First-principles data

- Ta5Nb4Fe in P4/mmm, no. 123: r²SCAN volume 17 Å3/atom
- Ba3Lu2TcO9 in P-3m1: r²SCAN volume 15 Å3/atom
- Ca5In2Sb6 in Pbam, no. 55: r²SCAN+rVV10 volume 30 Å3/atom
- MnNi3Al4 in Pmmm: r²SCAN volume 12 Å3/atom
- YCuAl in Pnma, no. 62: r²SCAN volume 19 Å3/atom
- ZrMnSi2 in Pbam, no. 55: r²SCAN volume 15 Å3/atom [experiment: ZrMnSi2 (Immm): volume 14.72 Å³/atom (diffraction)]
- KYI4 in C2/m, no. 12: r²SCAN+rVV10 volume 44 Å3/atom
- Ti6RhCu in I4/mmm, no. 139: r²SCAN volume 16 Å3/atom